Calculated properties

Q: What does HSE06 hybrid DFT give for LuZnGaO4 (P21/c)?
A: The volume is 12 Å³/atom.

Q: What does r²SCAN+rVV10 give for CsNbO3 (P4mm)?
A: The volume is 18 Å³/atom.
Measurements on CsNbO3 (P21/c) find a volume of 18.67 Å³/atom (diffraction).